Computed values

Compound	Space group	Case	Theory	Remark	Atomic volume [Å^3/atom]	experiment
GaOsNbSr	F-43m	-	DFT (r2SCAN)	-	18.3	-
rhombohedral NbKO3	R3m	+1% uniaxial strain parallel to [1-100]	AM05	doubtful: the cells may differ in a second way, such as a distortion that only some of them made, so their differences needn't come from the stated change	13.0	unstrained NbKO3 (P4mm): volume = 12.98 Å³/atom (diffraction)
ZnTlAlSe3Te	P1	-1.5% biaxial strain in the (001) plane	B3LYP	-	29.3	-
ordered InP0.5As0.25Sb0.25	I-42m	-	DFT (r2SCAN)	-	28.6	-